Simulation summary

At the MACE-MPA-0 (machine-learned potential) level, ordered Co2Hf0.5Zr0.5Si2 (space group C2/m) (under uniaxial strain of +2% in the [100] direction) shows a volume of 13.6 Å³/atom.

At the PBE+U level, Eu2Ni12Ga5 (space group R-3m) shows a volume of 13.9 Å³/atom.

At the PBE+D3(BJ) level, IrTe2 (space group P-3m1) shows a volume of 23.7 Å³/atom. Experimentally, IrTe2 (C2) has a volume of 23.77 Å³/atom (100 K, diffraction).

At the PBE+D3(BJ) level, 1T-SnSe2 (space group P-3m1) (at 2 GPa) shows a volume of 24.3 Å³/atom. When SnSe2 (P-3m1) at ambient pressure is measured, the volume is 25.73 Å³/atom (diffraction).